With r2SCAN meta-GGA, we obtain for Co3Ni6Pd2H5 (P-3m1) a rigidity modulus of 68 GPa and a Young's modulus E of 182 GPa.
With r2SCAN meta-GGA, we obtain for LuCu7O12 (Im-3) a rigidity modulus of 98 GPa and a Young's modulus E of 255 GPa.
With r2SCAN meta-GGA, we obtain for LiSi3N4 (Cmc21) a rigidity modulus of 119 GPa and a Young's modulus E of 288 GPa.
With r2SCAN meta-GGA, we obtain for LiCuMn3Se4 (P-43m) a rigidity modulus of 21 GPa and a Young's modulus E of 56 GPa.
Calculations on Fe2AlVO6 (R3) with r2SCAN+U yield a rigidity modulus of 93 GPa and a Young's modulus E of 244 GPa.
Calculations on TiNbMn4SnSb (P4/mmm) with r2SCAN meta-GGA yield a rigidity modulus of 40 GPa and a Young's modulus E of 106 GPa.
With r2SCAN meta-GGA, we obtain for Mn5Si3B (P6_3/mcm) a rigidity modulus of 110 GPa and a Young's modulus E of 271 GPa.
With r2SCAN meta-GGA, we obtain for Ca4IrAlSi2 (I4/mcm) a rigidity modulus of 29 GPa and a Young's modulus E of 75 GPa.
Experimentally, LiMn2O4 (Fd-3m) has a Young's modulus of 95.73 GPa (nanoindentation). Calculations on lithium manganese oxide (Imma) with r2SCAN+U yield a rigidity modulus of 67 GPa and a Young's modulus E of 171 GPa.
Calculations on Zr8MnRu3O2 (R-3m) with r2SCAN meta-GGA yield a rigidity modulus of 75 GPa and a Young's modulus E of 196 GPa.
Calculations on NaFe4N4 (I4/m) with DFT (PBEsol) yield a rigidity modulus of 58 GPa and a Young's modulus E of 156 GPa.
With r2SCAN meta-GGA, we obtain for dicobalt arsenide (Pnma) a rigidity modulus of 60 GPa and a Young's modulus E of 160 GPa.
With r2SCAN meta-GGA, we obtain for Zr3TaMoTc3C4 (P4mm) a rigidity modulus of 156 GPa and a Young's modulus E of 390 GPa.
With r2SCAN+U, we obtain for GdMoO3 (Pnma) a rigidity modulus of 72 GPa and a Young's modulus E of 190 GPa.
Calculations on Mn3Pd (P-4m2) with r2SCAN meta-GGA yield a rigidity modulus of 48 GPa and a Young's modulus E of 124 GPa.
With r2SCAN+rVV10, we obtain for ordered CdTe0.2Se0.8 (Imm2) a rigidity modulus of 14 GPa and a Young's modulus E of 39 GPa.